* h-WO₃ (P6/mmm, no. 191), +1.6% uniaxial strain along [0001]: HSE06@PBE calculated Eg (direct) 2.988 eV [measured: unstrained WO3 (P21/c): smallest direct gap = 3.5 eV (direct optical gap, photoelectrochemical)]
* tetragonal BaSrTi₂S₆ (P4/mmm, no. 123): PBE density of electronic states g(E) within roughly 0.2 eV on either side of the Fermi level 0.251 states/eV per atom
* tetragonal Ge₄Sn (I4̄m2, no. 119): PET-MAD-S 1.6 (machine-learned potential) ΔHf 0.0 eV/atom
* CuAu-ordered Ga₂PAs: LDA elastic modulus C33 128.8 GPa, elastic modulus C44 61.67 GPa, Poisson's ratio (Voigt–Reuss–Hill average) 0.257, empirically estimated Vickers hardness 7.349 GPa, speed of sound (longitudinal, polycrystalline) 5.562 km s⁻¹, S-wave velocity of the polycrystalline material 3.180 km s⁻¹
* half-Heusler TaFeSb: r2SCAN elastic modulus C44 82.78 GPa, Poisson's ratio (Voigt–Reuss–Hill average) 0.278, speed of sound (longitudinal, polycrystalline) 5.265 km s⁻¹, S-wave velocity of the polycrystalline material 2.919 km s⁻¹, Debye temperature from elastic constants 374.4 K
* hexagonal SbI₃ (P6₃, no. 173), -3.6% uniaxial strain along [11-20], other dimensions held: r2SCAN+D3(BJ) mean nearest-neighbour distance 2.811 Å, d_min(I–first shell) 2.807 Å, maximum distance from I to its first-shell neighbors 3.401 Å
* orthorhombic Ge₃SiO₈ (Cmmm, no. 65), +1.5% biaxial strain in the (001) plane: r2SCAN a-axis lattice constant 6.242 Å, unit cell dimension b 6.262 Å, c-axis length 5.610 Å, crystallographic density Dx 5.664 g/cm³, mean nearest-neighbour distance 1.832 Å, d_min(Ge–first shell) 1.866 Å
* monoclinic Ga₅SbSe₄Te₅ (Cm, no. 8): MACE-MPA-0 (machine-learned potential) (remark: doubtful: it relaxed to a cell whose proportions differ from the given one's by over 8%) G_VRH 8.52 GPa, Young's modulus (Voigt–Reuss–Hill average) 22.06 GPa
* orthorhombic SrCaRu₂O₆ (Amm2, no. 38), -1% uniaxial strain along [010]: MACE-MPA-0 (machine-learned potential) E_strained − E_unstrained 0.855 meV/atom, uniaxial tensile stress (negative in compression) -2.234 GPa
* rhombohedral Ti₈C₅ (R3̄m, no. 166), +1.5% biaxial strain in the (0001) plane, other dimensions held: r2SCAN calculated band gap Eg 0.0 eV
* orthorhombic HfTiZr₂O₈ (C222, no. 21): PBEsol calculated Eg (direct) 2.941 eV
* tetragonal BaMn₂Bi₂ (I4/mmm, no. 139), +1.2% biaxial strain in the (100) plane: PBEsol magnetization M 0.0 μ_B/atom
* Hf2ZrWC4 (C2/m): r2SCAN density of electronic states g(E) within roughly 0.2 eV on either side of the Fermi level 0.287 states/eV per atom
* trigonal GaScN₂ (P3m1, no. 156), on the lattice of GaAlN2: PBE (remark: without LO-TO splitting) highest phonon wavenumber at q = 0 (without LO–TO splitting) 738 cm⁻¹
* orthorhombic SnSb (Pmna, no. 53), -2% biaxial strain in the (001) plane: PBEsol maximum distance from Sn to its first-shell neighbors 3.198 Å, strain perpendicular to the (001) plane 2.149 %
* monoclinic Sn₇ZnO₈ (Cm, no. 8), -2% uniaxial strain along [100]: rev-vdW-DF2 volume per atom 17 Å^3/atom
* monoclinic Mg₃Zn₅O₈ (Pm, no. 6), +1% uniaxial strain along [001]: LDA reciprocal of the direction-averaged inverse hole effective mass 0.726 m₀, E_strained − E_unstrained 0.399 meV/atom, uniaxial tensile stress (negative in compression) 1.203 GPa
* L12 Mg₃In: PBE bulk elastic modulus 39 GPa
* orthorhombic Mn₂FeCo (Immm, no. 71), +2.4% biaxial strain in the (001) plane, other dimensions held: PBEsol (remark: doubtful) density of electronic states g(E) within roughly 0.2 eV on either side of the Fermi level 1.333 states/eV per atom, mean carrier speed at the Fermi energy 2.281 10⁵ m/s, largest on-site spin moment 2.177 μB, E_strained − E_unstrained 18.83 meV/atom
* monoclinic Bi₂Fe₂Ni₂O₉ (P2₁/c, no. 14): PBE+U a-axis lattice constant 6.056 Å, unit cell dimension b 8.549 Å, c-axis length 8.004 Å, angle β between the conventional lattice vectors a and c 90.60 deg
* MoHfS4, sheet, on the lattice of MoReS4: r2SCAN density of electronic states g(E) within roughly 0.2 eV on either side of the Fermi level 0.406 states/eV per atom
* tetragonal KNaAl₂Te₄ (I422, no. 97), +1.5% uniaxial strain along [001]: PET-OMAD-S (machine-learned potential) lowest Γ-point phonon frequency excluding acoustic modes (imaginary reported as negative) 51.37 cm⁻¹
* rhombohedral PbHgS₂ (R3̄m, no. 166): r2SCAN volume per atom 24 Å^3/atom
* tetragonal GaAl₃P₂Sb₂ (P4̄m2, no. 115): PBE0 calculated band gap Eg 2.2 eV
* monoclinic Cu₂In₂S₃Se (C2, no. 5): PET-OMat-S (machine-learned potential) (remark: without LO-TO splitting) highest phonon wavenumber at q = 0 (without LO–TO splitting) 292 cm⁻¹
* half-Heusler MgAuSn: PBE+D3(BJ) volume per atom 22 Å^3/atom [measured: volume = 21.95 Å³/atom (diffraction)]
* NaY2CuS4 (Cmcm): PBE calculated Eg (direct) 1.004 eV
* VW2Ge3Si3 (Cm): PET-MAD-S 1.6 (machine-learned potential) bulk elastic modulus 179 GPa
* tetragonal BaLaCu₂O₆ (P4/mmm, no. 123): SevenNet-0 (machine-learned potential) (remark: without LO-TO splitting) highest phonon wavenumber at q = 0 (without LO–TO splitting) 425 cm⁻¹
* cubic ReMn₂Si (Fm3̄m, no. 225): PBEsol crystallographic density Dx 11.60 g/cm³, mean nearest-neighbour distance 2.470 Å, a-axis lattice constant 5.704 Å, ⟨dNN⟩ (Re site, 8-fold coordination) 2.470 Å
* K2BiAsSnS6 (P3), +1% biaxial strain in the (0001) plane: r2SCAN average electron effective mass 0.63 m₀
* monoclinic LaYLu₂O₆ (Pm, no. 6), +1% uniaxial strain along [100]: r2SCAN volume per atom 14 Å^3/atom